Calculated properties

Calculations on a two-dimensional structure of molybdenum(IV) selenide (in-plane εxx = εyy = +0.75%) with Stillinger-Weber (force field) yield a strain energy of 1.478 meV/atom and an avg. in-plane σ2D (tension > 0) of 0.982 N/m. Calculations on ordered Hf0.75Zr0.25O2 in P-42m (-2.25% biaxial strain parallel to (001), zero out-of-plane strain) with HSE06@PBE (remark: doubtful: the step to a band edge, which was taken from another method's bands, may not hold here) yield a computed electronic band gap of 6.44 eV. With optB88-vdW, we obtain for ordered MoS0.5Se1.5 in Pmn2_1 (-1.6% biaxial strain parallel to (001)) (remark: doubtful) an electron effective mass of 0.54 m₀. With MACE-MPA-0 (machine-learned potential), we obtain for wurtzite AlN in P63mc (+1.2% shear strain between [0001] and [11-20]) a strain energy of 0.488 meV/atom and a shear stress τ of 1.217 GPa. With PBE+D3(BJ), we obtain for B4N3As in Pmm2 (on the lattice of B4N3P) a density of states within about 0.2 eV of the Fermi energy of 0.057 states/eV per atom. Calculations on Ge2WO5 in C2/m with DFT (PBEsol) yield a computed electronic band gap of 2.61 eV. With PET-OMat-S (machine-learned potential), we obtain for Mg2Pb3S4Se in Imm2 (under +0.75% shear between [001] and [100]) a strain energy of -1.539 meV/atom and a shear stress τ of -0.312 GPa. In experiments on InN (P63mc), the volume is 15.39 Å³/atom (diffraction). With PET-OMAD-S (machine-learned potential), we obtain for wurtzite InN in P63mc a volume per atom of 15.5 A^3/atom. Calculations on CaCdHg6S8 in P-42m (at 2 GPa) with DFT (PBE) yield a volume per atom of 26.4 A^3/atom. Calculations on ordered Ta0.5Nb0.5P in P-6m2 with TPSS yield a density of states within about 0.2 eV of the Fermi energy of 0.176 states/eV per atom. With DFT (PBEsol), we obtain for SrPbZr2O6 in I-42m (+1% uniaxial strain along [100]) (remark: doubtful) an electron effective mass of 0.49 m₀. Calculations on ordered Mg0.5Zn0.5O in P4/mmm (-3% [100] uniaxial strain) with PET-OMat-S (machine-learned potential) yield a volume per atom of 9.8 A^3/atom.